GGA-PBEsol run on delafossite YCuO2 [R-3m] finished: volume = 15.1 Å^3/atom
HSE12 run on Pd3Zn [Pm-3m], ε_biax = +1.5% in the (001) plane finished: volume = 14.6 Å^3/atom
vdW-DF-cx run on MgWSe4 [C2/c] finished: volume = 25.1 Å^3/atom
MACE-MPA-0 (machine-learned potential) run on LaAlGe [P-6m2] finished: volume = 23.7 Å^3/atom [observed: LaAlGe (I41md): volume = 23.23 Å³/atom (diffraction)]
r²SCAN run on FeB-type HfSi finished: volume = 16.9 Å^3/atom [observed: volume = 16.97 Å³/atom (diffraction)]
r2SCAN+SOC run on GeSi3C6 [Cm], P = 5 GPa finished: volume = 9.6 Å^3/atom
rVV10 run on InAlO2 [Cm] finished: volume = 17.6 Å^3/atom
r2SCAN+D3(BJ) run on Ta2NbAsP2 [Amm2] finished: volume = 16.1 Å^3/atom